UMo13P9 (P-6m2): theory against experiment

Volume
- calculated, r2SCAN meta-GGA: 14.64 Å³/atom
- experiment: 14.57 Å³/atom (diffraction)